When Nb substituting for Hf in 1T-HfSe2 (P-3m1) (1 in 9) is calculated with r²SCAN+D3(BJ), the total magnetic moment per cell is 1 μ_B and the maximum atom-resolved spin moment is 0.540 μ_B.
We ran DFT-PBEsol on ordered CoGe0.5Si0.5(100) (P21) (17.9 Å thick layer) and found that its surface energy per unit area is 1.77 J/m².
We ran PBE+D3(BJ) on a 2D sheet of Sn5ZnO6 (Pmm2) (2 layers thick) (remark: doubtful) and found that its IP is 4.11 eV.
When Zr3CN (R3c) is calculated with PET-MAD-S 1.6 (machine-learned potential), the bulk modulus B is 164 GPa.
We ran PET-OMat-S (machine-learned potential) on Hf2Zr4Ni3Pt3Ge6 (P-4m2) and found that its volume per atom is 18.4 A^3/atom.
We ran HSE06@PBE on a 2D sheet of YBi2SbS6 (Cm) (layer number N = 1) and found that its calculated direct band gap is 2.200 eV.
We ran DFT-PBEsol on monoclinic Ag2CO3 and found that its volume per atom is 12.3 A^3/atom. As measured, it has a volume of 12.57 Å³/atom (diffraction).
When N substituting for O in SrCu2O2 (I41/amd) (25% N) is calculated with DFT-PBE (remark: doubtful: the moment doesn't fit the electron count, so bands are partly filled on this k-mesh), the total magnetic moment per cell is 0.875 μ_B and the maximum atom-resolved spin moment is 0.211 μ_B.
When Cu2O(111) (Pn-3m) (5.0 Å thick layer) is calculated with DFT-PBE, the nearest-neighbor distance averaged over all atoms is 1.848 Å, the slab thickness d between the centres of the outermost atoms is 4.032 Å and the smallest interatomic separation is 1.824 Å.
We ran DFT (LDA) on CsCl-type CoFe(110) (5.9 Å thick layer) and found that its work function φ is 4.89 eV.
When a 2D sheet of ZrSSe (P-3m1) (3 layers thick) is calculated with PBE+D3(BJ) (remark: doubtful), the E_vac − E_CBM is 5.71 eV.
When Hf3GeO8 (C2/m) is calculated with DFT-PBE, the Hf–neighbour distance averaged over the 6 closest atoms is 2.100 Å.